At the DFT-HSE06 level, ReVMo2S8 (space group P-6m2, hexagonal) ((0001) in-plane biaxial strain of +2%) shows a magnetic moment of 0.15 μB per atom. According to optB88-vdW, face-centered cubic columbium has a volume of 18.8 Å³ per atom. In the lab, Nb (Im-3m) shows a volume of 18.56 Å³/atom (diffraction). At the DFT (LDA) level, LaLuAl<sub>2</sub>O<sub>6</sub> (space group No. 123) shows a calculated band gap of 3.10 eV. At the DFT-r2SCAN level, neodymium copper oxide (space group No. 139) (+1.5% biaxial strain in the (001) plane, other dimensions held) shows a calculated band gap of 0.00 eV. At the PBE+D3 level, CaAuBi (space group F-43m) shows a lowest optical phonon at the zone centre (negative if imaginary) of 90.22 cm⁻¹. At the WC level, Ta3Zr3Sb2 (space group Pmm2) shows a density of states within about 0.2 eV of the Fermi level of 1.185 states/eV per atom. At the DFT-PBE level, copper zinc tin selenide (space group No. 121) (+1.6% uniaxial strain along [100], other dimensions held) shows an energy relative to the unstrained cell of 1.327 meV/atom and a uniaxial stress, positive in tension of 1.175 GPa. According to PBE+D3(BJ), elemental selenium (space group No. 221) (started as Pm-3m) has a density of states within about 0.2 eV of the Fermi level of 0.477 states/eV per atom and a mean Fermi velocity of 16.38 10⁵ m/s. At the PBEsol+D3 level, rock-salt silver monochloride shows a hole mass (harmonic mean over directions) of 0.600 m_e. At the DFT-PBEsol level, indium orthoniobate (space group No. 115) (at 2 GPa) shows a change in volume of -1.126 %. At the PW91 level, D022 titanium trialuminide shows a formation energy of -0.40 eV per atom. In the lab, it shows a formation enthalpy of -146.4 kJ/mol (DO22, 298 K). At the optB88-vdW level, ZrNbC<sub>2</sub> (space group No. 166) (+1.5% uniaxial strain along [0001]) shows a density of states at the Fermi level of 0.346 states/eV per atom and a mean Fermi velocity of 6.518 10⁵ m/s. At the DFT-PBEsol level, alpha-quartz silicon(IV) oxide (space group No. 154) (-1% uniaxial strain along [11-20]) shows a calculated smallest direct gap of 5.995 eV. As measured, unstrained SiO2 (P42/mnm) has an optical gap of 8.75 eV (single crystal, 290 K, optical absorption threshold). At the DFT-PBEsol level, Ag<sub>2</sub>FBr (space group No. 38) (at 4 GPa) shows a volume of 17.1 Å³ per atom. At the DFT-PBEsol level, HfTiSe<sub>4</sub> (space group No. 115) (at 6 GPa) (remark: doubtful) shows a density of states within about 0.2 eV of the Fermi level of 0.127 states/eV per atom. According to DFT-PBE, K<sub>4</sub>SbTaO<sub>6</sub> (space group No. 143) (-3% uniaxial strain along [0001]) has a mean transverse strain of 0.077 %. At the AM05 level, MoFeGa (space group No. 107) (remark: doubtful) shows a calculated band gap of 0.00 eV. According to RPBE, cubic cadmium(II) sulfide (space group No. 216) has an electron effective mass of 0.14 electron masses. Measurements on CdS (P63mc) find an electron mass of 0.2 m_e (0 K). According to DFT-PBEsol, In2GaAl2P5 (space group R3m) (-1% biaxial strain in the (10-10) plane) has a lattice constant c of 48.33 Å, a density of 3.835 g/cm³, a mean distance to the nearest neighbour of 2.381 Å, a shortest distance from P to its first shell of neighbours of 2.334 Å, a longest distance from P to its first shell of neighbours of 2.528 Å and a strain normal to the (10-10) plane of 0.739 %. At the DFT-PBEsol level, diarsenic pentoxide (space group No. 65) shows a density of 4.952 g/cm³, a mean distance to the nearest neighbour of 1.797 Å, a lattice constant a of 3.691 Å, a lattice constant b of 11.85 Å, a lattice constant c of 3.523 Å and a mean distance from the As site to its 6 nearest neighbours of 1.841 Å. Measurements on As2O5 (phase not stated) find a density of 4.32 g/cm³ (described as amorphous powder). At the DFT (LDA) level, SnCdSeTe (space group R3m) shows a formation energy of -0.36 eV per atom. According to PBE0@PBE, ZrSi<sub>2</sub>N<sub>4</sub> (space group No. 6) has a calculated smallest direct gap of 4.341 eV. According to DFT-PBEsol, B2 CoFe (space group Pm-3m) (at 6 GPa) has a density of states within about 0.2 eV of the Fermi level of 0.741 states/eV per atom, a spin polarisation near the Fermi level of -62.74 % and a largest spin moment on one atom of 2.680 μB. Experiment gives CoFe (Pm-3m) at ambient pressure an ordered moment of 2.9 μB (for Fe, ordered alloy, neutron diffraction and magnetometer). At the DFT-PBE level, hexagonal zinc telluride (space group No. 186) shows a volume of 29.5 Å³ per atom. Experimentally, ZnTe (P63mc) has a volume of 27.59 Å³/atom (diffraction). At the DFT-r2SCAN level, Ga<sub>2</sub>TeSe (space group No. 156) shows a calculated band gap of 0.90 eV. In the lab, GaTe0.5Se0.5 (alloy, monoclinic, C2/m) shows a band gap of 1.8 eV (nanostructure, photoluminescence). According to MACE-MPA-0 (machine-learned potential), NbHfBa2O6 (space group P4/mmm, no. 123) has a lowest optical phonon at the zone centre (negative if imaginary) of 76.14 cm⁻¹. According to PET-OMAD-S (machine-learned potential), TaVRe (space group No. 74) has a lowest optical phonon at the zone centre (negative if imaginary) of 115.5 cm⁻¹. According to AM05, K<sub>2</sub>BaGeO<sub>4</sub> (space group No. 82) (at 12 GPa) has a hole mass (harmonic mean over directions) of 1.778 m_e. At the DFT (LDA) level, cubic perovskite calcium titanium trioxide (at 3 GPa) shows an electron effective mass of 0.50 electron masses. According to DFT-r2SCAN, Mg<sub>3</sub>Sb<sub>2</sub>As<sub>2</sub>P<sub>2</sub> (space group No. 35) (-0.5% uniaxial strain along [010]) has a volume of 26.7 Å³ per atom. According to DFT-PBEsol, C15 ZrZn<sub>2</sub> (space group No. 227) has a volume of 16.0 Å³ per atom. Measurements on it find a volume of 16.86 Å³/atom (diffraction). According to DFT-PBEsol, Heusler MnCo2Ga (space group Fm-3m) has a density of 8.905 g/cm³, a mean distance to the nearest neighbour of 2.449 Å, a lattice constant a of 5.656 Å and a mean distance from the Ga site to its 8 nearest neighbours of 2.449 Å. In the lab, it shows a = 5.77 Å (L21 full Heusler, 300 K, powder XRD).